Computed values

Q: What does HSE06 give for the potassium tantalum oxide KTaO3 [Pm-3m] (+1% uniaxial strain along [111])?
A: The atomic volume is 12.7 A^3/atom.
As measured, unstrained KTaO3 (Pm-3m) has a volume of 12.69 Å³/atom (298 K, diffraction).

Q: What does LDA give for intermetallic SrMg2InZn [I4mm]?
A: The E_form is -0.26 eV/atom.

Task: estimate the r2SCAN result for AlB2-type HfB2 [P6/mmm].
Answer: electron-phonon resistivity at 300 K 5.0 μΩ·cm
Experimentally, it has a resistivity of 11 μΩ cm.

Task: estimate the PBEsol result for intermetallic Ti2MoSn [Cmcm].
Answer: density of states N(E) averaged over approximately EF ± 0.2 eV 0.459 states/eV per atom, polycrystalline shear modulus in the Voigt-Reuss-Hill approximation 72.59 GPa, Hill-averaged Young's modulus 188.2 GPa, Hill-averaged Poisson ratio 0.296, longitudinal sound speed in the polycrystalline material 5.707 km s⁻¹ and polycrystalline transverse sound velocity 3.069 km s⁻¹

Task: estimate the PBEsol result for intermetallic BaGa3In [I4mm] (remark: without LO-TO splitting).
Answer: top zone-centre optical mode 178 cm-1

Task: estimate the PBEsol result for intermetallic ZrCuAl2 [P4/mmm].
Answer: Debye temperature from elastic constants 494.2 K

Q: What does PBEsol give for Al2B2P3As [P3m1] (+1.5% shear strain between [0001] and [11-20])?
A: The minimum optical phonon frequency ω_min at the Γ point (imaginary modes negative) is 57.01 cm-1.

Task: estimate the AM05 result for intermetallic CaLa2Zn3 [P4/mmm].
Answer: atomic volume 24.8 A^3/atom

Q: What does r²SCAN+D3(BJ) give for beta-V2O5 (-2.4% biaxial strain in the (001) plane)?
A: The minimum optical phonon frequency ω_min at the Γ point (imaginary modes negative) is 101.7 cm-1.

Task: estimate the PET-OMAD-S (machine-learned potential) result for BaCa2Si6 [R-3].
Answer: bulk modulus B0 59 GPa

Q: What does HSE06 give for RbIO3 [R3m] (remark: doubtful: two programs disagree under PBEsol)?
A: The computed lowest direct band-gap energy E_dir is 4.256 eV.
Experimentally, it has a band gap of 4.0 eV (powder).

Task: estimate the WC result for ordered Ba0.5Sr0.5Zn2 [P6/mmm].
Answer: computed VBM–CBM gap 0.00 eV

Task: estimate the r²SCAN+rVV10+SOC result for MgBeSi2As4 [I-4].
Answer: atomic volume 21.0 A^3/atom

Task: estimate the HSE06 result for Hf2CSb [P63/mmc] (remark: doubtful: it includes the strain energy of another functional's geometry).
Answer: E_form -0.85 eV/atom

Q: What does PBEsol give for AcAg2BS4 [I222] (-3.6% uniaxial strain along [100], other dimensions held)?
A: The total energy per atom referenced to zero strain is 10.13 meV/atom and the σ (uniaxial, tension positive) is -4.860 GPa.

Task: estimate the PBEsol result for the zinc hafnium oxide ZnHfO3 [R3c].
Answer: harmonic mean of the directional hole effective masses 2.508 m0, polycrystalline shear modulus in the Voigt-Reuss-Hill approximation 76.69 GPa, Hill-averaged Young's modulus 201.5 GPa, elastic stiffness coefficient c11 303.2 GPa and elastic stiffness coefficient c12 147.4 GPa